Computed values

Formula, Space group, System, Functional, Remark, Result, expt.
Fe₃CoNi₈, Pmmm, -, EAM (force field), -, atomic volume 11.1 Å³/atom, -
TaSbO₅, I4mm, -, LDA+U, -, calculated E_g (direct) 1.831 eV, -
Ti₂GeSiO₈, C2/m, -, HSEsol, -, calculated band gap 2.64 eV, -
Ru3Ni5Ge2Si2, P3m1, +1.6% biaxial strain in the (0001) plane, GGA-PBEsol, -, calculated band gap 0.00 eV, -
AlB3As4, Imm2, -, vdW-DF, -, N(E) within ~0.4 eV of E_F 0.140 states/eV per atom, -
Ti₃Ta₃C₄Si₂, P3m1, (0001)-plane biaxial strain: -1.6%, GGA-PBE, -, lattice strain Δd/d_0 of the (0001) planes 1.618 %, -
SnSe, -, "free-standing 2D crystal, biaxially strained in plane by +2%", HSE03, "doubtful: the k-points may have missed a band edge, or a crossing of bands", electron affinity (EA) 3.38 eV, -
Zr₅Te₂Se₂, C2/m, -, LDA, -, atomic volume 22.3 Å³/atom, -
BaPbTi₂O₆, Amm2, -, GGA-PBE, doubtful, hole conductivity effective mass (directional harmonic mean) 1.496 m₀, -
SnSi5C6, P3m1, -1.6% biaxial strain in the (0001) plane, GGA-PBE, -, atomic volume 11.1 Å³/atom, -
NaFeO₂, C2/m, -, LAK, -, calculated band gap 1.35 eV, -
TaSTe, P-6m2, -, HSE, -, calculated band gap 0.00 eV, -
TaRuN₂, P-6m2, -, GGA-PBEsol, -, N(E) within ~0.2 eV of E_F 0.921 states/eV per atom; mean Fermi velocity ⟨v_F⟩ 2.559 10⁵ m/s, -
CO₂, P3₁21, -, r2SCAN+D3(BJ)-ATM, -, atomic volume 7.1 Å³/atom, "CO2 (Pa-3): volume = 14.82 Å³/atom (150 K, diffraction)"
YNbO₄, Cmmm, at a pressure of 1.5 GPa, GGA-PBEsol, without LO-TO splitting, highest phonon wavenumber at q = 0 (without LO–TO splitting) 793 1/cm, "YNbO4 (M fergusonite (monoclinic), C2/c) at ambient pressure: highest zone-centre phonon = 815 cm⁻¹ (powder, Raman-active modes only, Raman spectroscopy)"
In₂GaAlN₄, P3m1, (0001)-plane biaxial strain: +1.6%, HSE06@PBE, -, calculated band gap 1.53 eV, -